Simulation summary

- HfSb [P213]: DFT-r2SCAN V/N 22.1 Å3/atom
- PbGe2O6 [P-31m], (10-12) surface: DFT-r2SCAN surface energy σ 1.20 J m-2
- Sr7Ag24CuF48 [Pm]: DFT-r2SCAN (remark: the magnetic order is undecided) maximum local magnetic moment 0.71 μB, magnetization 0.03 T, unsigned degree of spin polarisation at EF 20 %
- Sc3SiB4 [Pmmm]: DFT-r2SCAN enthalpy of formation -0.78 eV per atom
- Ni3MnO4 [I4/mmm]: r²SCAN+U V/N 9.6 Å3/atom
- TlErTe2 [R-3m]: r²SCAN+rVV10 (remark: 4f moments left out) magnetic moment per atom 0.00 μ_B/atom
- PbHg6Cd11Se6S12 [P1]: r²SCAN+rVV10 crystallographic density Dx 6.07 g/cm3, energy relative to the most stable decomposition products 50 meV/atom, E_coh 2.64 eV per atom
- rock salt barium oxide [Fm-3m]: HSE06 with spin-orbit coupling where it matters, at 300 K n-type DOS effective mass md* at the HSE06 level 1.16 mₑ
- La3Se2F2 [R-3m]: DFT-r2SCAN V/N 23.4 Å3/atom
- Ni5Pt6 [R-3m]: DFT-r2SCAN V/N 13.6 Å3/atom
- orthorhombic lanthanum indate [Pnma]: DFT-HSE06 calculated Eg 4.27 eV
- KNa11BiNb3O16 [C2]: DFT-r2SCAN magnetic moment per atom 0.00 μ_B/atom
- BaPr2Lu2O7 [Cmc21]: r²SCAN+rVV10 effective mass of electrons 1.93 mₑ
- BaNd2Ir2H12Te [P21/m]: DFT-r2SCAN V/N 12.7 Å3/atom
- Ta16CuGe4C8Se8 [R3m]: DFT-r2SCAN magnetic moment per atom 0.00 μ_B/atom
- cubic hafnium pyrovanadate [Pa-3], element: O: DFT-r2SCAN surface V_O formation energy 3.50 eV
- Pt5Zn2 [Ibam]: DFT-r2SCAN enthalpy of formation -0.28 eV per atom
- MoPO4 [Cmcm]: DFT-r2SCAN magnetic moment per atom 0.00 μ_B/atom
- Bi12IrTa2ReO28 [P1], (011) surface: DFT-r2SCAN (remark: may be polar) surface energy σ 0.66 J m-2
- La4Si4O13 [Pc]: DFT-r2SCAN V/N 14.6 Å3/atom
- KSrBiMoO6 [Pna21]: DFT-r2SCAN self-trapping energy of the electron polaron 0.96 eV, self-trapped electron level depth 2.04 eV, self-trapping energy EST of an electron polaron on a metal or metalloid atom 0.96 eV
- SrCuSbS3 [Pmn21]: an optimally tuned hybrid (PBE-based) tuned short-range Hartree–Fock exchange fraction 28.5 %, Wannier function spread (tuning orbital) 2.24 Å²
- Hf2C [Fd-3m], dilute-limit O incorporation: DFT-r2SCAN ΔH_sol(O on C site) -5.27 eV, enthalpy of solution of O substituting for C at the solubility limit 0.78 eV, volume change per O atom substituting for C -2.8 Å3
- Li3Ba4ZrSi4 [P-42m], (001)-oriented surface: r²SCAN+rVV10 surface energy σ 0.40 J m-2
- HgAl2Te4 [I-4], interstitial Ag (Ag_i): r²SCAN+rVV10 (remark: sensitive to the k-mesh, may include the filling of a band) binding energy (BE) of one additional Ag atom -1.11 eV
- Hf2Ta2AlC3 [P63/mmc]: DFT-r2SCAN enthalpy of formation -0.84 eV per atom
- Sr2La4Al6O16(O2) [Pm]: DFT-r2SCAN crystallographic density Dx 5.84 g/cm3, energy relative to the most stable decomposition products 65 meV/atom, E_coh 6.39 eV per atom
- La4O4Se3 [Amm2]: DFT-HSE06 calculated Eg 2.40 eV; vs observed: band gap 1.89 eV (diffuse reflectance)
- LaY7O12 [C2/c]: DFT-HSE06 magnetic moment per atom 0.00 μ_B/atom
- ErOF [Pnma]: r²SCAN's harmonic phonons (remark: 4f levels left out) zero-point renormalization of the band gap at fixed lattice parameters (r2SCAN phonons) -492 meV, ΔEg(300 K) at fixed lattice parameters with r2SCAN phonons -637 meV
- Rb2SbH [I4mm]: the study of doping limits (r²SCAN+rVV10, against HSE06's band edges) p-type doping limit relative to the valence band maximum 0.77 eV, E_CBM − E_pin for n-type doping 0.08 eV, lower of the two doping limits, each measured into the gap from its band edge 0.08 eV
- potassium bismuthate (KBiO3) [R-3]: HSEsol calculated Eg 2.88 eV; vs observed: KBiO3 (phase not stated): band gap 2.04 eV